Simulation summary

MgMn2Cr2Se6 (space group R-3) by r2SCAN meta-GGA → average volume per atom 20.4 Å3/atom
BaS2 (space group P63/mmc) by HSE06+D3 → average volume per atom 32.7 Å3/atom; vs measured: BaS2 (C2/c): volume = 29.04 Å³/atom (diffraction)
LaNi2Pt3 (space group P6/mmm, hexagonal) by DFT (PBE) → average volume per atom 17.2 Å3/atom
PbLuO2Br (space group Cmcm, orthorhombic) by r2SCAN+rVV10 → average volume per atom 19.2 Å3/atom
silver orthovanadate (Ag3VO4) (space group C2/c, monoclinic) by r2SCAN+rVV10 → average volume per atom 14.1 Å3/atom; vs measured: volume = 14.55 Å³/atom (153 K, diffraction)
Cr2RhS4 (space group Fd-3m) by r2SCAN meta-GGA → average volume per atom 17.6 Å3/atom
Pd3O2(P2O7) (space group C2/m, monoclinic) by r2SCAN meta-GGA → average volume per atom 15.7 Å3/atom
Cs3Ag3F13 (space group P-1, triclinic) by r2SCAN+rVV10 → average volume per atom 18.0 Å3/atom
RbZnGaF6 (space group Imma, orthorhombic), non-spin-polarized by r2SCAN+U → average volume per atom 14.9 Å3/atom
NaAgCrO4 (space group I-4, tetragonal) by DFT (PBE) → average volume per atom 18.0 Å3/atom
Rb2Sn2O5 (space group C2/m, monoclinic) by r2SCAN+rVV10 → average volume per atom 18.4 Å3/atom
MgPa2O6 (space group Immm, orthorhombic) by r2SCAN+U → average volume per atom 12.3 Å3/atom
Ba2CeNbO6 (space group C2/m) by r2SCAN meta-GGA → average volume per atom 15.9 Å3/atom
Cu5Fe3S7 (space group R3) by r2SCAN meta-GGA → average volume per atom 17.3 Å3/atom
Tl3BrCl2 (space group P-3m1, trigonal) by r2SCAN+rVV10 → average volume per atom 28.5 Å3/atom
CmWO3N (space group P1) by r2SCAN+rVV10 → average volume per atom 13.2 Å3/atom
Ni2ZnSn (space group Fm-3m, cubic) by DFT (PBE) → average volume per atom 13.9 Å3/atom
wurtzite aluminum monophosphide (space group P63mc, hexagonal) by r2SCAN+rVV10 → average volume per atom 20.5 Å3/atom
W2Re2C3 (space group R-3m, rhombohedral) by r2SCAN meta-GGA → average volume per atom 10.8 Å3/atom
Zr2P (space group I4/mcm) by r2SCAN meta-GGA → average volume per atom 18.5 Å3/atom
γ-sodium ferrite by r2SCAN meta-GGA → average volume per atom 13.8 Å3/atom; vs measured: NaFeO2 (Pna21): volume = 13.60 Å³/atom (diffraction)
CsBi2F7 (space group C2/c, monoclinic) by r2SCAN meta-GGA → average volume per atom 17.5 Å3/atom
Cs2K4BiP (space group P4/mmm, tetragonal) by r2SCAN+rVV10 → average volume per atom 36.7 Å3/atom
K2FeBeH6 (space group P-3m1, trigonal) by r2SCAN meta-GGA → average volume per atom 11.2 Å3/atom